Calculated properties

Heusler Pd2TiIn | GGA-PBE | magnetic moment per atom 0.0 μB/atom
Na3MoO4Cl [P4/nmm, no. 129] | rVV10 | mean atomic volume 17 A^3/atom [experimental value: volume = 16.66 Å³/atom (296 K, diffraction)]
bcc V | MS2 | longitudinal acoustic velocity (vL) 5.79 km/s | transverse speed of sound 1.50 km/s | θD 165 K [experimental value: longitudinal speed of sound = 5.93 km/s (polycrystal, 295 K, ultrasonic interferometry), transverse speed of sound = 2.78 km/s (polycrystal, 295 K, ultrasonic interferometry), Debye temperature = 380 K (low-temperature value)]
Ba2CoWO6 [Fm-3m] | r2SCAN+U (remark: in its own antiferromagnetic order) | magnetic moment per atom 0.0 μB/atom [experimental value: saturation moment per atom = 0.21 μB (in a saturating field, 1.6 K, pulsed-field magnetization)]
orthorhombic Mo2C | PBE0 | E_form -0.1 eV/atom [experimental value: formation enthalpy = -52.3 kJ/mol, or -0.181 eV/atom (orthorhombic, 298 K)]
NaBaP3O9 [P212121, no. 19] | vdW-DF2 | lattice parameter a 5.854 Å | unit-cell edge length b 11.305 Å | c lattice constant 12.487 Å [experimental value: a = 5.785, b = 11.055, c = 12.278 Å (diffraction, on the paper's own axes)]
rock-salt YSb [Fm-3m] | SCAN | lattice parameter a 6.198 Å [experimental value: a = 6.165 Å (diffraction)]
MgAl2O4 spinel [Fd-3m] | rev-vdW-DF2 | elastic stiffness constant C33 264 GPa | elastic stiffness constant C44 144 GPa | elastic stiffness constant C66 144 GPa [experimental value: C44 = 153 GPa (298 K)]
HfRh3 [Pm-3m] | vdW-DF2 | longitudinal acoustic velocity (vL) 4.96 km/s | transverse speed of sound 2.72 km/s | θD 352 K [experimental value: Debye temperature = 400 K (Cu3Au type, calorimetric, annealed 3 h at 1700 °C, low-temperature specific heat)]
alpha-SnSe [Pnma, no. 62] | HSE | calculated electronic band gap 1.2 eV [experimental value: band gap = 0.99 eV (orthorhombic (GeS-type, Pnma), single crystal, 20 K, x-polarised optical absorption)]
Tl2S [R3] | BLYP | E_form -0.5 eV/atom [experimental value: Tl2S (anti-CdI2 type): formation enthalpy = -97 kJ/mol]
α-Sn [Fd-3m, no. 227] | r2SCAN, Reuss's bound at 300 K | K0 42 GPa [experimental value: bulk modulus = 42.6 GPa (α (diamond cubic))]
wurtzite CdSe [P63mc] | LDA | low-frequency dielectric constant 11 [experimental value: static permittivity = 9.7]
silver molybdenum oxide (Ag6Mo10O33) [P-1, no. 2] | r2SCANh | calculated minimum direct band gap 2.95 eV
Ru2MnGe [Fm-3m] | revTPSS (remark: in its own antiferromagnetic order) | magnetic moment per atom 0.0 μB/atom
hexagonal WC [P-6m2, no. 187] | B3LYP | K0 391 GPa [experimental value: bulk modulus = 384 GPa (multi-anvil XRD equation of state)]
chalcopyrite CuInS2 [I-42d, no. 122] | RPBE | E_form -0.4 eV/atom [experimental value: formation enthalpy = -221.7 kJ/mol]
monoclinic Ga2O3, on the r2SCAN structure | r2SCAN with independent particles and r2SCAN's gap, at 589 nm | real part of the refractive index 1.98 | birefringence 0.0172 [experimental value: refractive index = 1.93]
Cs5P5Se12 [P-4, no. 81], on the r2SCAN+rVV10 structure | HISS | calculated electronic band gap 2.5 eV [experimental value: optical gap = 2.17 eV (approximate, absorption edge)]
AlO(OH) [Pmn21, no. 31] | BLYP | K0 116 GPa [experimental value: bulk modulus = 152 GPa (powder, static compression)]
rhombohedral LaAlO3 [R-3c] | HSEsol | K0 211 GPa [experimental value: bulk modulus = 177 GPa (rhombohedral perovskite, XRD)]
alpha-Na2B4O7 | vdW-DF3-opt2 | lattice parameter a 6.526 Å | unit-cell edge length b 8.589 Å | c lattice constant 10.457 Å | angle between the b and c axes 93.33 degrees | β 94.87 degrees | lattice angle γ 90.60 degrees
CaF2 [Fm-3m], on the r2SCAN structure | AFQMC | energy of cohesion 5.45 eV/atom [experimental value: cohesive energy = 1548 kJ/mol (enthalpy of atomization)]
barium manganese oxide (BaMnO3) [P63mc, no. 186] | r2SCAN+D4 | mean atomic volume 13 A^3/atom [experimental value: BaMnO3 (P63/mmc): volume = 13.03 Å³/atom (diffraction)]